DFT results

- LaY2LuO6 [Pm]: PBEsol unit-cell parameter a 5.808 Å, length of lattice vector b 3.662 Å, cell parameter along the c axis 6.465 Å
- TaMoC2 [#187], (11-20) surface plane, film thickness 7.4 Å: PBEsol surface energy γ 3.3 J/m²
- Sn4Se7S [#156]: rVV10 Voigt–Reuss–Hill shear modulus 17.19 GPa, VRH Young's modulus 44.32 GPa, highest phonon frequency at q = 0 for the cell used in the calculation 255.8 cm-1, alloy formation enthalpy from the P-3m1 parent compounds SnS2 and SnSe2 3.146 meV atom⁻¹, Hill-averaged Poisson ratio 0.289
- YTeF [#166], neutral Y vacancy defect (next to 6 Te), 24-atom simulation cell, with respect to the elemental phases: PBE (remark: doubtful: it includes the strain energy of another functional's geometry) ΔEf 5.0 eV
- Ge4S5Se3, sheet: PBEsol mean nearest-neighbor separation 2.432 Å, height difference Δz between the highest and lowest atoms 3.170 Å, unit-cell parameter a 3.468 Å, length of lattice vector b 11.92 Å, average nearest-neighbor distance around Ge (CN = 6) 2.460 Å
- WN [#186], (10-10) surface plane, film thickness 7.5 Å: LDA (remark: doubtful) mean nearest-neighbor separation 1.947 Å, minimum interatomic distance 1.892 Å
- Rh [Fm-3m]: PET-MAD-S 1.6 (machine-learned potential) volume 14 Å3/atom [observed: volume = 13.75 Å³/atom (diffraction)]
- ZnWO4 [P2/c], P substituting for O (2-fold site), 1 in 16: PBEsol substitution energy 5.9 eV
- ScAlN2 [#33], (010) surface plane, film thickness 13.7 Å: BLYP valence band maximum below the vacuum level 4.4 eV
- SnPbSi2Ge4 [I-4]: HSE03 computed VBM–CBM gap 0.3 eV
- K3B2TaNb2O12 [#38]: PBEsol formation energy per atom -2.6 eV atom⁻¹
- phenacite-type Ge3N4, (0001) surface plane, film thickness 7.7 Å: PBE+D3 EA 5.1 eV